{"compound": "tetragonal CuO", "space_group": "P42/mmc", "system": "under biaxial strain of +3% in the (100) plane", "method": "vdW-DF-cx", "lowest Γ-point phonon frequency excluding acoustic modes (imaginary reported as negative) [cm^-1]": 152.4}
{"compound": "tetragonal BaTiS3", "space_group": "P4mm", "observed": "BaTiS3 (hexagonal room-temperature phase, P63cm): band gap = 0.3 eV (300 K, scanning tunnelling spectroscopy)", "method": "HISS", "calculated Eg (direct) [eV]": 1.632}
{"compound": "tetragonal Y2Ti2GeSi", "space_group": "P4mm", "method": "DFT-PBEsol", "bulk modulus [GPa]": 95}
{"compound": "Ca3SeC3", "space_group": "P-6m2", "system": "-1.5% uniaxial strain along [0001]", "method": "DFT-HSE06", "cell parameter a [Å]": 4.086, "lattice parameter c [Å]": 9.103, "density [g cm⁻³]": 2.968, "average nearest-neighbour interatomic distance [Å]": 2.118, "distance from selenium to the closest atom in its first coordination shell [Å]": 2.951, "distance from Se to its farthest first-shell neighbor [Å]": 2.951}
{"compound": "orthorhombic ScGaAl", "space_group": "Pmma", "method": "DFT-r2SCAN", "calculated electronic band gap [eV]": 0.0}
{"compound": "tetragonal ZrTaRu2", "space_group": "P4/mmm", "method": "SevenNet-0 (machine-learned potential)", "modulus of rigidity (Hill average) [GPa]": 20.14, "Hill Young's modulus EH [GPa]": 58.14, "stiffness matrix element C11 [GPa]": 209.4, "stiffness matrix element C12 [GPa]": 184.2, "stiffness matrix element C13 [GPa]": 151.8, "stiffness matrix element C33 [GPa]": 172.8}
{"compound": "monoclinic Au2InAlS2Se2", "space_group": "C2", "method": "MVS", "effective mass of electrons [m_e]": 0.31}
{"compound": "trigonal NaGaSTe", "space_group": "P-3m1", "method": "DFT (LDA)", "near-Fermi-level density of states (DOS, window half-width ≈ 0.2 eV) [states/eV per atom]": 0.639}
{"compound": "tetragonal BaSiN2", "space_group": "I-42d", "observed": "BaSiN2 (Cmce): optical gap = 4.1 eV (roughly, at an unstated temperature)", "method": "WC", "calculated Eg (direct) [eV]": 2.382}
{"compound": "rhombohedral SrPdZn2", "space_group": "R3m", "method": "DFT-PBEsol", "bulk modulus [GPa]": 55}
{"compound": "Ba2SrRuSe6", "space_group": "R-3", "method": "HISS", "calculated electronic band gap [eV]": 0.0}
{"compound": "ZrTe2", "space_group": "R-3m", "system": "+1% biaxial strain in the (0001) plane, other dimensions held", "method": "HSE06+D3(BJ)", "near-Fermi-level density of states (DOS, window half-width ≈ 0.2 eV) [states/eV per atom]": 0.185, "mean carrier speed at the Fermi energy [10⁵ m/s]": 5.458, "strain energy Es [meV/atom]": 1.583, "mean biaxial stress (tension positive) [GPa]": 0.974}
{"compound": "rhombohedral Pb3CdS2Se2", "space_group": "R3m", "system": "under +2.4% shear between [11-20] and [1-100]", "method": "DFT-PBEsol", "remark": "without LO-TO splitting", "highest phonon wavenumber at q = 0 (without LO–TO splitting) [cm^-1]": 229}
{"compound": "monoclinic Sc3H2FBr3I3", "space_group": "Cm", "method": "vdW-DF2", "remark": "doubtful", "hole conductivity effective mass (directional harmonic mean) [m_e]": 0.888}
{"compound": "monoclinic GePbN2O", "space_group": "Cm", "method": "DFT-HSE06", "calculated electronic band gap [eV]": 1.9}
{"compound": "rhombohedral MgSe2", "space_group": "R-3m", "system": "under biaxial strain of +2.4% in the (0001) plane", "method": "PET-OMat-S (machine-learned potential)", "volume per atom [Å3/atom]": 26}
{"compound": "cubic Ba2MgSeO6", "space_group": "Fm-3m", "method": "DFT-r2SCAN", "density [g cm⁻³]": 6.223, "average nearest-neighbour interatomic distance [Å]": 2.062, "cell parameter a [Å]": 7.968, "mean distance between the magnesium site and the 6 closest atoms [Å]": 2.152}
{"compound": "alpha-PbO2-type SiO2", "observed": "SiO2 (P3221): volume = 13.03 Å³/atom (diffraction)", "method": "LDA+U", "volume per atom [Å3/atom]": 8}
{"compound": "Ca2STe", "space_group": "R-3m", "method": "DFT-r2SCAN", "volume per atom [Å3/atom]": 28}
{"compound": "monoclinic Sn7Ge6Pb3", "space_group": "Pm", "method": "DFT-r2SCAN", "volume per atom [Å3/atom]": 32}
{"compound": "cubic NbAl", "space_group": "Fd-3m", "system": "in the unit cell of WAl", "method": "DFT-r2SCAN", "near-Fermi-level density of states (DOS, window half-width ≈ 0.2 eV) [states/eV per atom]": 0.712, "mean carrier speed at the Fermi energy [10⁵ m/s]": 4.218}
{"compound": "tetragonal Ba2SrRuO6", "space_group": "I4/m", "method": "r2SCAN+D3(BJ)", "remark": "not the ground state", "near-Fermi-level density of states (DOS, window half-width ≈ 0.2 eV) [states/eV per atom]": 0.475, "spin polarisation near the Fermi level [%]": 100, "maximum spin magnetic moment on a single atom [μ_B]": 1.206}
{"compound": "orthorhombic Hf2ZrTiO8", "space_group": "Cmm2", "system": "under biaxial strain of +1.2% in the (001) plane", "method": "DFT-PBEsol", "strain energy Es [meV/atom]": 3.826, "mean biaxial stress (tension positive) [GPa]": 4.193}
{"compound": "orthorhombic TaPtAl", "space_group": "Imma", "method": "PET-OMat-S (machine-learned potential)", "lowest Γ-point phonon frequency excluding acoustic modes (imaginary reported as negative) [cm^-1]": 55.12}